First-principles data

When Al3InN2As2 (P3m1) (P3m1 order with 33% unlike pairs) is calculated with CHGNet 0.3.0 (machine-learned potential) (remark: doubtful: it relaxed to a cell whose proportions differ from the given one's by over 8%), the volume is 17.7 Å³/atom.
When AuPdSn8 (C222) (biaxially strained by +0.75% in the (001) plane) is calculated with PBEsol, the volume is 24.4 Å³/atom.
When In5IrLa (P4/mmm) is calculated with PBE, the volume is 25.0 Å³/atom.
When Ba3O9Sn2Zr (P4/mmm) (+1% [001] uniaxial strain) is calculated with PBEsol, the volume is 14.4 Å³/atom.
When Co3Fe (C2/m) (biaxially strained by +1.2% in the (001) plane) is calculated with SevenNet-0 (machine-learned potential), the volume is 11.1 Å³/atom.
We ran PBE on CaHfO8Ta2 (P2) and found that its volume is 12.7 Å³/atom.
When BiFe3Ga (R-3m) (biaxially strained by -1.6% in the (0001) plane) is calculated with PET-OMat-S (machine-learned potential), the volume is 15.2 Å³/atom.
When HfN3NbTi (P3m1) is calculated with LDA, the volume is 10.2 Å³/atom.
We ran PBEsol on Re7W3 (P3m1) and found that its volume is 15.0 Å³/atom.
We ran SevenNet-l3i5 (machine-learned potential) on CoCu (Cm) and found that its volume is 11.5 Å³/atom.
We ran MACE-MPA-0+D3(BJ) (machine-learned potential) on rhombohedral antimony selenide and found that its volume is 26.1 Å³/atom. Experimentally, Sb2Se3 (Pnma) has a volume of 27.09 Å³/atom (diffraction).
We ran rev-vdW-DF2 on beta-stannous fluoride (+1% [100] uniaxial strain) and found that its volume is 17.4 Å³/atom. When unstrained SnF2 (P212121) is measured, the volume is 18.11 Å³/atom (diffraction).
When cubic BaZrO3 (Pm-3m) (+2% biaxial strain in the (111) plane) is calculated with PBE, the volume is 15.5 Å³/atom. In experiments on unstrained BaZrO3 (Pm-3m), the volume is 14.73 Å³/atom (diffraction).
We ran PBE on Zr4HgGeC2 (P-6m2) and found that its volume is 17.4 Å³/atom.
We ran r2SCAN on Ni2RuSi6 (P-3m1) and found that its volume is 13.6 Å³/atom.
When GeN8Si3Sn2 (Pm) (biaxially strained by +0.75% in the (001) plane) is calculated with PBEsol, the volume is 12.6 Å³/atom.